CoNi12Ge3 (cobalt nickel germanide) (P4/mmm, no. 123)
functional: r2SCAN
density: 9.30 g/cm³
energy relative to competing phases: 16 meV per atom
energy of cohesion: 4.68 eV atom⁻¹
D(EF): 0.61 per eV per atom

Li3YNi8 intermetallic (R3m, no. 160), (10-17)-oriented surface
functional: r2SCAN
surface formation energy: 1.71 J/m²

Y2NICl2 (C2/m, no. 12)
functional: r2SCAN+rVV10
K0: 25 GPa

Li3Pd5 intermetallic (Cmmm, no. 65)
functional: r2SCAN
ΔHf: -0.31 eV atom⁻¹

Na2NiP2 (sodium nickel phosphide) (Cmcm, no. 63), (110)-oriented surface
functional: the study of adsorption in HSE06+D4 (starting from r2SCAN's structures)
remark: at this coverage
energy change on hydrogen adsorption using the HSE06 hybrid functional with Grimme's D4 dispersion: 0.68 eV
E_ads(H) − E_ads(CO) (HSE06+D4): 0.96 eV

SmCoGe (Pnma)
functional: r2SCAN
remark: 4f moments left out
maximum local magnetic moment: 1.45 μ_B
volume magnetization μ0M: 0.00 T
magnitude of the spin polarisation of the Fermi-level density of states: 0.00 %
FM stabilisation energy against the most favourable competing order: -67 meV per magnetic atom

Rh6In5Ga intermetallic (Cmmm, no. 65)
functional: r2SCAN
mean atomic volume: 16.0 Å³/atom

Ti47WIn16 intermetallic (Cm, no. 8)
functional: r2SCAN
net spin moment: 0.03 μB/atom

SrSnO3 (strontium tin oxide) (P63/mmc, no. 194), spin-unpolarized
functional: r2SCAN
density: 5.47 g/cm³
energy of cohesion: 5.01 eV atom⁻¹
experiment: SrSnO3 (orthorhombic, Pnma): density 6.56 g/cm³ (powder, X-ray density)

Ba4Zr3TiO12 (barium zirconium titanium oxide) (P4/mmm, no. 123)
functional: r2SCAN
formation energy of a surface O vacancy: 5.59 eV

NbW8 intermetallic (I4/mmm, no. 139), (301)-oriented surface
functional: r2SCAN
surface formation energy: 3.43 J/m²

TiNaSi2O6 pyroxene (C2/c, no. 15), neutral missing oxygen atom
functional: r2SCAN
vacancy-induced Δμ_tot: 0.00 μ_B

LiCaSi2 (lithium calcium silicide) (Pnma, no. 62)
functional: r2SCAN
net spin moment: 0.00 μB/atom

AgPd2F5 (silver palladium fluoride) (C2/m, no. 12)
functional: r2SCAN
ΔHf: -1.30 eV atom⁻¹

IrSi3P3 (P1)
functional: HSE06
calculated energy gap: 1.50 eV
experiment: IrSi3P3 (Cm): smallest direct gap 1.8 eV (powder, diffuse reflectance)

Sc8C3N (R-3m, no. 166), interstitial hydrogen
functional: r2SCAN
binding energy of a single interstitial H atom: 1.04 eV
volume occupied by a single inserted H atom: -1.9 Å^3
change in total magnetic moment of the cell on adding one H atom: 0.00 μ_B